{"formula": "Li2Pt", "sg": "No. 194", "xc": "PBEsol", "volume [Å³ per atom]": 13.1, "experiment": "Li2Pt (P6/mmm): volume 13.52 Å³/atom (diffraction)"}
{"formula": "B1 neodymium monosulfide", "case": "(001) plane strained biaxially by -2%", "xc": "PET-OMat-S (machine-learned potential)", "volume [Å³ per atom]": 23.0, "experiment": "unstrained NdS (Fm-3m): volume 23.03 Å³/atom (diffraction)"}
{"formula": "TaNbC", "sg": "P2/m", "case": "-0.5% biaxial strain in the (001) plane", "xc": "PET-OMat-S (machine-learned potential)", "volume [Å³ per atom]": 14.0}
{"formula": "ordered In0.5Ga0.5N", "sg": "No. 8", "case": "(010) plane strained biaxially by +1.2%", "xc": "PET-OMAD-S (machine-learned potential)", "volume [Å³ per atom]": 13.5}
{"formula": "cubic CaVO3", "sg": "No. 221", "case": "under an applied pressure of 9 GPa", "xc": "CHGNet 0.3.0 (machine-learned potential)", "volume [Å³ per atom]": 10.9}
{"formula": "In2Ga3AlAs6", "sg": "No. 156", "xc": "PBE", "volume [Å³ per atom]": 25.7}
{"formula": "ordered PbS0.5Se0.5", "sg": "No. 129", "case": "(001) plane strained biaxially by -1.5%", "xc": "PBEsol", "volume [Å³ per atom]": 26.4}
{"formula": "Tl3AsSe3", "sg": "R3m", "xc": "revPBE", "volume [Å³ per atom]": 34.5, "experiment": "volume 28.50 Å³/atom (diffraction)"}
{"formula": "SrSn3Te4", "sg": "No. 221", "xc": "PBE", "volume [Å³ per atom]": 34.3}
{"formula": "Er2Mn2O7", "sg": "Fd-3m", "xc": "PBE+U", "volume [Å³ per atom]": 11.2, "experiment": "volume 10.94 Å³/atom (diffraction)"}
{"formula": "copper monoxide (CuO)", "sg": "No. 131", "case": "uniaxial strain ε = +2.4% along [001]", "xc": "LDA", "volume [Å³ per atom]": 10.5, "experiment": "unstrained CuO (C2/c): volume 10.13 Å³/atom (diffraction)"}
{"formula": "Li2GeWS6", "sg": "R3", "xc": "PBEsol", "volume [Å³ per atom]": 18.8}
{"formula": "T-lanthanum copper oxide", "sg": "No. 139", "case": "uniaxial strain ε = -1% along [001]", "xc": "r²SCAN", "volume [Å³ per atom]": 13.4, "experiment": "unstrained La2CuO4 (Cmce): volume 13.63 Å³/atom (diffraction)"}
{"formula": "Al5PAsSb3", "sg": "No. 160", "xc": "PBE+D3(BJ)", "volume [Å³ per atom]": 26.0}
{"formula": "PtPdNi2Si4", "sg": "No. 6", "case": "(010) plane strained biaxially by +1%", "xc": "PW91", "volume [Å³ per atom]": 14.0}
{"formula": "TaWTe4", "sg": "No. 187", "case": "(0001) plane strained biaxially by -1%", "xc": "LDA", "volume [Å³ per atom]": 24.2}